Simulation summary

| Compound | Space group | Case | observed | Functional | Remark | Volume [Å³/atom] |
|---|---|---|---|---|---|---|
| BaZn₂GaGe | I-4m2 | - | - | DFT-PBEsol | - | 21.2 |
| Na₄HgP₂ | R-3m | - | volume = 26.32 Å³/atom (diffraction) | DFT-PBEsol | - | 25.9 |
| NbAu₃ | P4/mmm | - | - | HISS | - | 17.3 |
| 2H-tungsten telluride | P6₃/mmc | +1.6% biaxial strain parallel to (0001) | - | r²SCAN+rVV10 | - | 26.3 |
| TaSc₂Ru₃ | P4/mmm | - | - | DFT-PBEsol | - | 15.8 |
| CsH₂N | Cm | +2% biaxial strain parallel to (100) | - | r²SCAN+D3(BJ) | - | 18.3 |
| RbLiI₂O₆ | Pm | - | - | HSE12s | - | 20.1 |
| Ag₃TaS₃Te | R3m | - | - | rev-vdW-DF2 | - | 28.4 |
| tungsten semicarbide (W₂C) | Pnnm | - | - | MACE-MPA-0 (machine-learned potential) | - | 12.6 |
| CaMgTl₂ | Fm-3m | - | - | DFT (r2SCAN) | - | 26.0 |
| ordered NdP₀.₅Sb₀.₅ | P4/mmm | - | - | DFT-PBEsol | not the ground state | 27.8 |
| InGa₂N₃ | P3m1 | - | - | SevenNet-l3i5 (machine-learned potential) | - | 13.2 |
| MnFeO₃ | R3 | - | - | DFT-PBEsol | - | 9.5 |
| NbZn | P21/m | - | - | DFT (r2SCAN) | - | 16.0 |
| Ag7In | Fm-3m | - | - | PET-MAD-S 1.6 (machine-learned potential) | - | 18.0 |
| Ba₂Ca₂Zn₂Bi₃As | Cm | - | - | DFT (r2SCAN) | - | 31.9 |
| CsPS2 | R-3m | - | - | DFT-PBEsol | - | 23.0 |
| Zr₂V₂C₃Si | Imm2 | - | - | PET-MAD-S 1.6 (machine-learned potential) | - | 12.5 |
| Ca₄Pd₄ZnAg | C2/m | - | - | PET-OMat-S (machine-learned potential) | - | 22.2 |
| Zn₃S₂Se | R3m | +3% biaxial strain parallel to (0001) | - | PBEsol+U | - | 20.6 |
| AuBiW2O8 | P-1 | - | - | vdW-DF-C09 | - | 13.8 |
| FeNi₂Te₄ | C2/m | - | - | hybrid DFT (HSE06) | - | 19.8 |
| zirconium diphosphide (ZrP₂) | P6/mmm | - | ZrP2 (Pnma): volume = 16.69 Å³/atom (diffraction) | DFT (r2SCAN) | - | 16.3 |
| Cu₂SiO₃ | Cmc2₁ | -1.6% biaxial strain parallel to (100) | - | r²SCAN+D3(BJ) | - | 12.3 |
| Mo₃S₃Se₂Te | Cm | - | - | HSE06+D3(BJ) | - | 18.5 |
| Sr₂PtAu | P4/mmm | - | - | SCAN | - | 25.7 |
| KInAg₂F₄ | Pm | - | - | DFT (LDA) | - | 15.3 |
| MgZn₂O₃ | I-4m2 | at a pressure of 4 GPa | - | TM | - | 11.6 |
| MgHg7SSe7 | P3m1 | - | - | PET-MAD-S 1.6 (machine-learned potential) | - | 28.9 |
| beryllium telluride (BeTe) | Fm-3m | - | - | OFR2 | - | 19.0 |
| SbInS3 | R3c | - | - | MACE-MPA-0 (machine-learned potential) | - | 25.5 |
| Ba₂HfZrO₆ | Fm-3m | -2% biaxial strain parallel to (001) | - | MACE-MPA-0+D3(BJ) (machine-learned potential) | - | 14.5 |